Relaxed structures from a DFT study of interstitial H in AlSb (F-43m)

They can include metastable forms, forms that only their symmetry keeps from distorting, and reference structures, such as a clean host or a free molecule. Many lattices were held, and may come from another functional.

A supercell with the defect (32 Al, 1 H and 32 Sb atoms, charge +1), relaxed in r2SCAN:
65
Lattice="0 12.3673 0 -12.3673 0 0 0 0 12.3673" pbc="T T T"
Al -6.171 0.009 0.014
Al -3.109 3.127 0.017
Al -12.362 6.184 0.008
Al -6.164 6.185 0.014
Al -9.185 9.192 0.069
Al -0.238 0.252 0.246
Sb -10.781 1.597 1.59
Sb -4.63 1.557 1.558
Sb -7.716 4.645 1.552
Sb -1.54 4.651 1.558
Sb -10.826 7.723 1.566
Sb -4.627 7.739 1.556
Sb -7.712 10.834 1.563
Sb -1.583 10.799 1.594
Al -3.108 0.016 3.127
Al -6.172 3.103 3.1
Al -0.001 3.121 3.122
Al -9.264 6.18 3.099
Al -3.083 6.196 3.102
Al -12.347 9.282 3.117
Al -6.17 9.277 3.104
Al -9.264 12.362 3.113
Sb -7.714 1.551 4.637
Sb -4.621 4.643 4.643
Sb -7.713 7.722 4.634
Sb -1.535 7.74 4.646
Sb -1.538 1.557 4.651
Sb -10.805 4.644 4.651
Sb -10.81 10.83 4.654
Sb -4.633 10.819 4.655
Al -12.359 0.009 6.186
Al -6.161 0.017 6.179
Al -9.259 3.094 6.181
Al -3.082 3.102 6.194
Al -12.366 6.176 6.174
Al -6.169 6.182 6.183
Al -9.257 9.27 6.168
Al -3.084 9.278 6.189
Sb -10.823 1.564 7.727
Sb -4.627 1.558 7.738
Sb -7.712 4.632 7.724
Sb -1.536 4.649 7.738
Sb -10.795 7.707 7.702
Sb -4.622 7.726 7.727
Sb -7.693 10.81 7.702
Sb -1.547 10.843 7.729
Al -9.186 0.066 9.197
Al -0.059 9.192 9.195
Al -12.345 3.121 9.278
Al -6.172 3.101 9.281
Al -9.258 6.171 9.265
Al -3.088 6.186 9.278
Al -6.159 9.275 9.269
Al -3.106 12.363 9.28
Sb -10.562 10.566 10.571
Sb -7.712 1.558 10.84
Sb -1.583 1.601 10.793
Sb -10.812 4.658 10.826
Sb -4.637 4.654 10.824
Sb -7.694 7.707 10.802
Sb -1.551 7.725 10.842
Sb -4.645 10.831 10.829
H -11.607 11.587 11.585
Al -9.261 3.121 12.358
Al -3.107 9.281 12.36

A supercell with the defect (108 Al, 1 H and 108 Sb atoms, charge +1), relaxed in r2SCAN:
217
Lattice="0 18.5509 0 -18.5509 0 0 0 0 18.5509" pbc="T T T"
Al -6.194 0.012 0.012
Al -9.273 3.097 0.003
Al -3.13 3.135 0.02
Al -6.194 6.202 0.015
Al -0.011 6.199 0.006
Al -9.271 9.272 0.001
Al -3.099 9.288 0.012
Al -18.547 12.348 -0.001
Al -12.34 12.339 0
Al -6.187 12.375 0.009
Al -9.27 15.455 0
Al -15.371 15.37 0.067
Al -0.253 0.25 0.25
Sb -10.819 1.545 1.545
Sb -13.912 4.638 1.546
Sb -17.007 7.732 1.546
Sb -10.821 7.727 1.542
Sb -13.914 10.809 1.531
Sb -7.73 10.823 1.547
Sb -10.819 13.91 1.543
Sb -7.732 17.007 1.549
Sb -16.979 1.596 1.596
Sb -4.652 1.56 1.56
Sb -7.737 4.647 1.554
Sb -1.555 4.657 1.558
Sb -4.644 7.745 1.558
Sb -1.549 10.828 1.561
Sb -17.019 13.899 1.559
Sb -4.643 13.919 1.562
Sb -13.9 17.019 1.557
Sb -1.599 16.979 1.603
Al -9.273 0.003 3.096
Al -3.13 0.021 3.134
Al -12.366 3.089 3.089
Al -6.195 3.109 3.108
Al -0.019 3.129 3.129
Al -15.465 6.182 3.087
Al -9.281 6.189 3.097
Al -3.102 6.201 3.107
Al -12.371 9.268 3.083
Al -6.187 9.288 3.103
Al -0.001 9.276 3.097
Al -15.453 12.349 3.09
Al -9.274 12.366 3.092
Al -3.093 12.376 3.105
Al -18.541 15.457 3.123
Al -12.358 15.452 3.097
Al -6.19 15.468 3.102
Al -15.46 18.537 3.117
Sb -13.912 1.545 4.638
Sb -7.737 1.554 4.647
Sb -10.824 4.635 4.635
Sb -13.916 7.721 4.626
Sb -7.73 7.73 4.638
Sb -1.552 7.743 4.649
Sb -17.005 10.819 4.639
Sb -10.822 10.811 4.624
Sb -4.642 10.835 4.649
Sb -13.91 13.9 4.628
Sb -7.731 13.913 4.639
Sb -10.818 17.004 4.637
Sb -1.555 1.557 4.657
Sb -17.007 4.656 4.656
Sb -4.643 4.651 4.651
Sb -1.551 13.919 4.656
Sb -17.008 17.006 4.662
Sb -4.657 17.008 4.665
Al -6.194 0.015 6.201
Al -0.011 0.006 6.199
Al -15.465 3.087 6.181
Al -9.281 3.097 6.189
Al -3.102 3.107 6.201
Al -12.374 6.175 6.175
Al -6.187 6.195 6.194
Al -0.011 6.196 6.195
Al -15.458 9.266 6.176
Al -9.282 9.269 6.177
Al -3.099 9.286 6.192
Al -18.548 12.364 6.187
Al -12.362 12.354 6.173
Al -6.187 12.376 6.194
Al -15.451 15.443 6.182
Al -9.273 15.458 6.183
Al -3.098 15.467 6.202
Al -12.364 18.548 6.181
Sb -17.007 1.546 7.733
Sb -10.821 1.542 7.728
Sb -4.644 1.558 7.745
Sb -13.916 4.626 7.721
Sb -7.73 4.638 7.731
Sb -1.552 4.649 7.743
Sb -17.003 7.729 7.729
Sb -10.826 7.717 7.717
Sb -4.64 7.739 7.739
Sb -13.908 10.808 7.716
Sb -7.733 10.812 7.72
Sb -1.545 10.824 7.733
Sb -17.003 13.909 7.729
Sb -10.816 13.9 7.716
Sb -4.641 13.919 7.745
Sb -13.905 16.992 7.719
Sb -7.73 17.004 7.732
Sb -1.554 17.014 7.746
Al -9.271 0.001 9.272
Al -3.099 0.012 9.288
Al -12.371 3.084 9.267
Al -6.187 3.104 9.288
Al -0.001 3.097 9.276
Al -15.458 6.176 9.266
Al -9.282 6.177 9.269
Al -3.099 6.192 9.286
Al -12.365 9.264 9.263
Al -6.19 9.278 9.278
Al -0.001 9.27 9.27
Al -15.453 12.355 9.261
Al -9.272 12.357 9.265
Al -3.093 12.367 9.278
Al -12.357 15.446 9.261
Al -6.185 15.466 9.284
Al -0.004 15.453 9.27
Al -15.455 18.539 9.259
Sb -13.914 1.531 10.81
Sb -7.73 1.547 10.823
Sb -1.549 1.56 10.829
Sb -17.005 4.639 10.819
Sb -10.822 4.623 10.811
Sb -4.642 4.649 10.835
Sb -13.908 7.716 10.809
Sb -7.733 7.719 10.812
Sb -1.545 7.733 10.825
Sb -16.996 10.806 10.806
Sb -10.816 10.807 10.807
Sb -4.637 10.82 10.821
Sb -13.903 13.898 10.805
Sb -7.725 13.901 10.813
Sb -1.546 13.913 10.823
Sb -17.003 16.998 10.808
Sb -10.808 16.99 10.805
Sb -4.643 17.016 10.832
Al -18.547 -0.001 12.347
Al -12.34 0 12.338
Al -15.453 3.091 12.349
Al -0.002 12.341 12.341
Al -15.451 15.45 12.338
Al -6.187 0.009 12.375
Al -9.274 3.092 12.366
Al -3.093 3.105 12.376
Al -18.548 6.187 12.364
Al -12.362 6.173 12.354
Al -6.187 6.194 12.376
Al -15.453 9.261 12.354
Al -9.272 9.266 12.357
Al -3.093 9.278 12.367
Al -12.358 12.353 12.353
Al -6.18 12.365 12.364
Al -9.265 15.451 12.358
Al -3.099 15.459 12.363
Sb -10.819 1.543 13.91
Sb -17.019 1.559 13.9
Sb -4.643 1.561 13.92
Sb -13.91 4.627 13.9
Sb -7.731 4.639 13.913
Sb -1.551 4.656 13.92
Sb -17.003 7.729 13.909
Sb -10.816 7.716 13.9
Sb -4.641 7.744 13.92
Sb -13.903 10.805 13.898
Sb -7.725 10.812 13.902
Sb -1.546 10.822 13.914
Sb -16.984 13.876 13.876
Sb -10.811 13.898 13.898
Sb -4.638 13.914 13.915
Sb -13.879 16.985 13.877
Sb -7.73 17.003 13.911
Sb -1.555 17.024 13.905
Al -15.371 0.068 15.37
Al -15.451 6.182 15.443
Al -12.357 9.262 15.446
Al -15.451 12.338 15.449
Al -12.343 15.447 15.447
Al -0.062 15.371 15.37
Al -9.27 0.001 15.455
Al -18.541 3.123 15.457
Al -12.358 3.098 15.451
Al -6.19 3.102 15.467
Al -9.273 6.183 15.458
Al -3.098 6.202 15.467
Al -6.185 9.285 15.466
Al -0.004 9.27 15.453
Al -9.265 12.358 15.45
Al -3.099 12.364 15.458
Al -6.189 15.457 15.457
Al -3.119 18.545 15.46
Sb -16.747 16.75 16.751
Sb -7.732 1.549 17.007
Sb -13.9 1.556 17.019
Sb -1.599 1.603 16.979
Sb -10.818 4.637 17.004
Sb -17.008 4.662 17.006
Sb -4.657 4.664 17.009
Sb -13.905 7.718 16.992
Sb -7.73 7.732 17.004
Sb -1.554 7.746 17.014
Sb -17.003 10.807 16.998
Sb -10.808 10.805 16.991
Sb -4.643 10.832 17.016
Sb -13.879 13.877 16.985
Sb -7.73 13.91 17.003
Sb -1.555 13.904 17.024
Sb -10.812 16.996 16.996
Sb -4.657 17.012 17.012
H -17.793 17.771 17.771
Al -15.46 3.117 18.537
Al -12.364 6.181 18.547
Al -15.455 9.26 18.539
Al -3.119 15.46 18.545
Al -12.347 18.545 18.544

A supercell with the defect (32 Al, 1 H and 32 Sb atoms, charge +1), relaxed in HSE06 with r2SCAN's correction to the forces for the k-mesh:
65
Lattice="0 12.3073 0 -12.3073 0 0 0 0 12.3073" pbc="T T T"
Al -6.151 0.007 0.008
Al -3.106 3.108 0.014
Al -0.005 6.148 0.001
Al -6.143 6.152 0.011
Al -9.157 9.146 0.064
Al -0.258 0.252 0.25
Sb -4.62 1.546 1.546
Sb -7.686 4.621 1.546
Sb -1.54 4.62 1.545
Sb -4.609 7.696 1.543
Sb -7.684 10.775 1.547
Sb -10.732 1.575 1.574
Sb -10.785 7.68 1.552
Sb -1.59 10.738 1.586
Al -3.104 0.014 3.106
Al -6.149 3.088 3.086
Al -0.005 3.096 3.095
Al -9.226 6.152 3.082
Al -3.075 6.16 3.083
Al -12.297 9.231 3.099
Al -6.147 9.23 3.081
Al -9.219 12.296 3.098
Sb -7.686 1.545 4.618
Sb -1.54 1.546 4.62
Sb -10.761 4.615 4.616
Sb -4.608 4.622 4.623
Sb -7.683 7.689 4.61
Sb -1.541 7.699 4.621
Sb -10.767 10.773 4.623
Sb -4.623 10.769 4.625
Al -6.143 0.012 6.149
Al -0.001 0.006 6.148
Al -0.013 6.132 6.132
Al -9.226 9.222 6.134
Al -9.224 3.082 6.152
Al -3.077 3.081 6.159
Al -6.146 6.158 6.155
Al -3.081 9.235 6.153
Sb -10.751 7.647 7.647
Sb -4.612 1.542 7.698
Sb -10.781 1.554 7.685
Sb -7.682 4.612 7.687
Sb -1.543 4.62 7.697
Sb -4.61 7.698 7.693
Sb -7.673 10.752 7.662
Sb -1.543 10.781 7.685
Al -9.156 0.062 9.148
Al -0.057 9.129 9.128
Al -12.297 3.102 9.229
Al -6.15 3.081 9.231
Al -9.226 6.135 9.221
Al -3.085 6.154 9.23
Al -6.146 9.23 9.227
Al -3.097 12.293 9.229
Sb -10.533 10.511 10.513
Sb -1.59 1.59 10.737
Sb -7.671 7.664 10.75
Sb -7.685 1.545 10.778
Sb -10.769 4.624 10.773
Sb -4.625 4.626 10.768
Sb -1.548 7.684 10.777
Sb -4.631 10.774 10.774
H -11.661 11.471 11.461
Al -9.22 3.101 12.297
Al -3.098 9.23 12.291

A supercell with the defect (32 Al, 1 H and 32 Sb atoms, charge +1), relaxed in PBEsol with r2SCAN's correction to the forces for the k-mesh:
65
Lattice="0 12.3379 0 -12.3379 0 0 0 0 12.3379" pbc="T T T"
Al -6.172 0.007 0.016
Al -3.11 3.098 -0.001
Al -6.153 6.16 0.013
Al -0.01 6.16 0.006
Al -9.177 9.147 0.043
Al -0.262 0.255 0.248
Sb -1.544 4.61 1.54
Sb -7.707 10.781 1.538
Sb -10.757 1.584 1.579
Sb -4.635 1.555 1.551
Sb -7.706 4.637 1.554
Sb -10.816 7.699 1.554
Sb -4.621 7.706 1.555
Sb -1.602 10.767 1.593
Al -3.117 0.019 3.118
Al -6.163 3.102 3.097
Al -0.003 3.102 3.108
Al -9.253 6.171 3.09
Al -3.074 6.163 3.084
Al -6.168 9.244 3.09
Al -12.325 9.262 3.103
Al -9.243 12.315 3.088
Sb -7.705 1.537 4.611
Sb -1.547 1.554 4.635
Sb -10.79 4.633 4.632
Sb -4.616 4.638 4.638
Sb -7.707 7.704 4.629
Sb -1.54 7.717 4.621
Sb -10.796 10.809 4.634
Sb -4.641 10.79 4.635
Al -9.253 9.251 6.149
Al -6.161 0.013 6.162
Al -0.004 0.01 6.165
Al -9.244 3.081 6.15
Al -3.083 3.095 6.18
Al -6.161 6.175 6.175
Al -0.01 6.161 6.152
Al -3.087 9.252 6.158
Sb -10.81 1.568 7.699
Sb -4.63 1.552 7.714
Sb -7.703 4.614 7.695
Sb -1.547 4.645 7.718
Sb -10.781 7.684 7.676
Sb -4.624 7.727 7.712
Sb -7.695 10.782 7.683
Sb -1.556 10.809 7.696
Al -9.179 0.077 9.172
Al -12.327 3.119 9.249
Al -9.249 6.146 9.231
Al -0.073 9.163 9.165
Al -3.117 12.318 9.243
Al -6.169 3.091 9.254
Al -3.098 6.178 9.253
Al -6.164 9.259 9.253
Sb -10.539 10.531 10.522
Sb -1.591 1.583 10.742
Sb -7.702 1.554 10.812
Sb -10.796 4.645 10.799
Sb -4.633 4.635 10.793
Sb -7.679 7.664 10.764
Sb -1.56 7.703 10.817
Sb -4.647 10.805 10.807
H -11.599 11.495 11.599
Al -9.245 3.116 12.329
Al -3.115 9.253 12.33

A supercell with the defect (32 Al, 1 H and 32 Sb atoms, charge +1), relaxed in PBEsol with r2SCAN's correction to the forces for the k-mesh:
65
Lattice="0 12.3379 0 -12.3379 0 0 0 0 12.3379" pbc="T T T"
Al -6.166 0.006 0.006
Al -3.11 3.111 0.01
Al -6.161 6.165 0.018
Al -0.005 6.159 0.001
Al -9.175 9.166 0.063
Al -0.262 0.253 0.253
Sb -4.629 1.548 1.548
Sb -1.547 4.631 1.549
Sb -10.761 1.585 1.585
Sb -7.706 4.624 1.551
Sb -10.812 7.696 1.554
Sb -4.629 7.718 1.554
Sb -7.704 10.806 1.55
Sb -1.594 10.755 1.59
Al -3.11 0.01 3.111
Al -6.159 3.092 3.092
Al -0.009 3.108 3.107
Al -9.252 6.161 3.086
Al -3.083 6.177 3.089
Al -12.325 9.25 3.106
Al -6.17 9.257 3.093
Al -9.247 12.327 3.105
Sb -1.547 1.548 4.631
Sb -7.706 1.55 4.624
Sb -10.794 4.634 4.634
Sb -4.613 4.63 4.631
Sb -7.706 7.7 4.618
Sb -1.546 7.72 4.633
Sb -10.794 10.796 4.636
Sb -4.638 10.798 4.64
Al -9.249 9.24 6.15
Al -6.161 0.018 6.165
Al -0.005 0.002 6.158
Al -9.252 3.086 6.161
Al -3.083 3.089 6.177
Al -6.165 6.164 6.163
Al -0.015 6.157 6.157
Al -3.094 9.255 6.168
Sb -10.812 1.553 7.696
Sb -4.629 1.554 7.719
Sb -7.706 4.618 7.7
Sb -1.546 4.633 7.72
Sb -10.782 7.679 7.679
Sb -4.624 7.705 7.705
Sb -7.687 10.774 7.678
Sb -1.556 10.812 7.7
Al -9.175 0.063 9.165
Al -12.325 3.106 9.249
Al -9.249 6.15 9.24
Al -6.16 9.245 9.244
Al -0.072 9.164 9.164
Al -3.113 12.324 9.249
Al -6.17 3.094 9.256
Al -3.094 6.168 9.254
Sb -10.537 10.527 10.527
Sb -7.704 1.55 10.807
Sb -1.594 1.59 10.756
Sb -10.794 4.636 10.796
Sb -4.638 4.64 10.799
Sb -7.687 7.678 10.774
Sb -1.556 7.699 10.812
Sb -4.647 10.797 10.797
H -11.598 11.547 11.547
Al -9.247 3.105 12.326
Al -3.113 9.25 12.324
